| Crystal | Space group | System | lab value | Theory | Remark | Result |
|---|---|---|---|---|---|---|
| SrPbNb2O6 | Fm-3m | Tl substituting for Pb, 1 in 4 | - | LDA | - | average DOS within approximately ±0.4 eV of the Fermi level 0.285 states/eV per atom |
| TaSi4C5 | P3m1 | Ge substitutional on Si (site 1 of 4), site fraction 1/16 | - | GFN1-xTB (tight binding) | doubtful: the average over energy may be far from the value at the Fermi level itself, and can even change the other way | average DOS within approximately ±0.4 eV of the Fermi level 0.208 states/eV per atom |
| RhCoAl2 | P4/mmm | Ni substituting for Co, 25% Ni | - | PBE | - | average DOS within approximately ±0.4 eV of the Fermi level 0.384 states/eV per atom; near-E_F spin polarization 8.79 %; net magnetic moment of the simulation cell (spin only) 1.018 μ_B; largest atomic spin magnetic moment 0.455 μ_B |
| TaWMo | I4mm | - | - | r2SCAN+SOC | - | average DOS within approximately ±0.4 eV of the Fermi level 0.414 states/eV per atom |
| CaF2-type CoSi2 | - | As substitutional on Si, site fraction 1/16 | - | PBE | - | average DOS within approximately ±0.4 eV of the Fermi level 0.317 states/eV per atom |
| Ge5As3 | Pm-3m | neutral As-on-Ge antisite defect (next to 6 Ge), supercell of 32 atoms | - | PBE | - | average DOS within approximately ±0.4 eV of the Fermi level 0.429 states/eV per atom |
| WMo | Pmmm | - | - | SCAN | - | average DOS within approximately ±0.4 eV of the Fermi level 0.481 states/eV per atom |
| Ta5Si3 | Fmmm | - | - | PBEsol | - | average DOS within approximately ±0.4 eV of the Fermi level 0.370 states/eV per atom |
| Si4GeSn3 | R3m | Al substituting for Si (site 3 of 4), 6.25% Al | - | MS2 | - | average DOS within approximately ±0.4 eV of the Fermi level 0.102 states/eV per atom |
| FeCu | P4/mmm | - | Fe0.5Cu0.5 (alloy, Fm-3m): ordered moment = 2.35 μB (for Fe, low-temperature saturation magnetization) | vdW-DF-cx | - | average DOS within approximately ±0.4 eV of the Fermi level 0.847 states/eV per atom; near-E_F spin polarization -54.02 %; largest atomic spin magnetic moment 2.492 μ_B |
| Si3C2Ge | I-4m2 | Bi substitutional on Si (next to 4 C), site fraction 1/15 | - | r²SCAN | - | average DOS within approximately ±0.4 eV of the Fermi level 0.222 states/eV per atom |
| tetragonal WSi2 | I4/mmm | - | - | LDA | - | average DOS within approximately ±0.4 eV of the Fermi level 0.142 states/eV per atom |